Simulation summary

hexagonal diamond elemental silicon (No. 194) by r²SCAN -> c33 228.3 GPa, c44 53.99 GPa, ν (Hill average) 0.215, theoretical Vickers hardness (Hv, empirical model) 10.33 GPa, polycrystalline longitudinal sound velocity 9.011 km/s, aggregate shear-wave velocity VS 5.431 km/s [measured: Si (Fd-3m): Vickers hardness 12 GPa, longitudinal speed of sound 8.43 km/s (approximate, anisotropic), transverse speed of sound 5.4 km/s; Si (amorphous): Poisson's ratio 0.22 (298 K)]
FeZn2Si (No. 225), at the lattice parameters of Co2FeSi by r²SCAN -> DOS within ~0.2 eV of EF 0.414 states/eV per atom, mean Fermi velocity ⟨vF⟩ 4.666 10⁵ m/s, spin polarization near EF -35.90 %, maximum site-projected spin moment 1.796 μ_B
stannic sulfide (No. 194) by RPBE (remark: doubtful: it includes the strain energy of another functional's geometry) -> formation enthalpy 0.03 eV/atom [measured: SnS2 (P-3m1): formation enthalpy -153.5 kJ/mol (298 K)]
Fe2Ta (No. 227) by MACE-MPA-0 (machine-learned potential) -> G_Hill 61.42 GPa, Hill-averaged Young's modulus 167.0 GPa, c11 261.8 GPa, c12 165.4 GPa, c44 72.27 GPa, ν (Hill average) 0.359 [measured: Fe2Ta (P63/mmc): Young's modulus 282 GPa (nanoindentation)]
vanadium aluminium carbide MAX phase by PET-OMAD-S (machine-learned potential) -> mean atomic volume 11.7 Å3/atom
Co3Mn (No. 221) by GGA-PBEsol (remark: doubtful) -> DOS within ~0.2 eV of EF 1.886 states/eV per atom, mean Fermi velocity ⟨vF⟩ 2.230 10⁵ m/s
HfPbSc2O6 (No. 148), pressure: 3 GPa by GGA-PBEsol -> mean atomic volume 13.8 Å3/atom
Mo2WTa2 (No. 69), -0.8% uniaxial strain parallel to [001] by EAM (force field) -> mean atomic volume 16.4 Å3/atom
SnGeSi4 (No. 156), -1.5% uniaxial strain parallel to [1-100] by GFN1-xTB (tight binding) -> E_strained − E_unstrained 1.456 meV/atom, uniaxial stress (tension positive) -1.261 GPa
MoWSSe3 (No. 156), (0001)-plane biaxial strain: +1% by CHGNet 0.3.0+D3(BJ) (machine-learned potential) -> mean atomic volume 19.4 Å3/atom
Cd3Mg2Te5 (No. 160), +1% uniaxial strain parallel to [0001] by PET-MAD-S 1.6 (machine-learned potential) -> mean atomic volume 34.7 Å3/atom
Hf2SSe3 (No. 156) by HSE06@PBE -> calculated bandgap 1.02 eV [measured: Hf2SSe3 (alloy, P-3m1): band gap 1.35 eV (300 K, optical absorption edge)]
ReSnPtS6 (No. 156) by r²SCAN+rVV10 -> net magnetization 0.26 μ_B/atom
Al3In2Sb5 (No. 160) by GGA-PBE -> hole effective mass mh* harmonically averaged over directions 0.079 m0
Ge2Ga2Te5 (No. 164), (0001)-plane biaxial strain: +1.6%, cell clamped out of plane by GGA-PBEsol (remark: doubtful) -> DOS within ~0.2 eV of EF 0.364 states/eV per atom
Sn2Mg3CdO8 (No. 44) by GGA-PBEsol -> first-shell O bond distance (max.) 2.178 angstrom
BiInGa2O6 (P-3m1) by LDA -> bulk modulus K 181 GPa
LaAlO3 (P3m1) by GGA-PBE -> mean atomic volume 12.9 Å3/atom [measured: LaAlO3 (Pm-3m): volume 11.08 Å³/atom (diffraction)]
Sn4PbTe5 (No. 139) by GGA-PBEsol -> formation enthalpy -0.30 eV/atom
NbTaC2 (No. 6) by PET-OMAD-S (machine-learned potential) -> mean atomic volume 12.0 Å3/atom
Ni2Co5Fe9 (No. 123) by MEAM (force field) -> c44 143.1 GPa, ν (Hill average) 0.351, polycrystalline longitudinal sound velocity 5.981 km/s, aggregate shear-wave velocity VS 2.862 km/s, θD from elastic constants 423.3 K
Pd2AgCo2Si5 (No. 99) by TPSS -> DOS within ~0.2 eV of EF 0.500 states/eV per atom
Fe2CdNaF9 (No. 15) by r²SCAN -> net magnetization 0.00 μ_B/atom
CsCl-type RbI (Pm-3m) by r²SCAN (remark: without LO-TO splitting) -> highest-frequency Γ mode without LO–TO splitting 63 cm^-1 [measured: RbI (Fm-3m): highest zone-centre phonon 76 cm⁻¹ (film, far-infrared transmission)]
Al3Ga3N4As2 (No. 25) by r²SCAN -> first-shell As bond distance (max.) 2.362 angstrom
CuPt (No. 123), pressure: 3 GPa by GGA-PBE (remark: without LO-TO splitting) -> highest-frequency Γ mode without LO–TO splitting 229 cm^-1
hafnium titanate (No. 13), (001)-plane biaxial strain: +1.6%, cell clamped out of plane by GGA-PBE -> mean nearest-neighbour distance 1.957 angstrom, d_min(Hf–first shell) 2.053 angstrom, first-shell Hf bond distance (max.) 2.256 angstrom
B1 iron monoxide, initial structure: rock salt by GGA-PBEsol -> net magnetization 2.00 μ_B/atom
LiGeTaO5 (No. 15), +2.4% uniaxial strain parallel to [010] by GLLB-SC (remark: doubtful) -> hole effective mass mh* harmonically averaged over directions 4.157 m0
Pt6Gd2Sr4O13 (No. 69) by PBE+U -> mean atomic volume 16.1 Å3/atom
Ti2NbTaSi4 (No. 47), pressure: 2.5 GPa by WC -> calculated bandgap 0.00 eV
AlGa6P7 (No. 160), +1% uniaxial strain parallel to [11-20] by PET-OMat-S+D3(BJ) (machine-learned potential) -> mean atomic volume 20.3 Å3/atom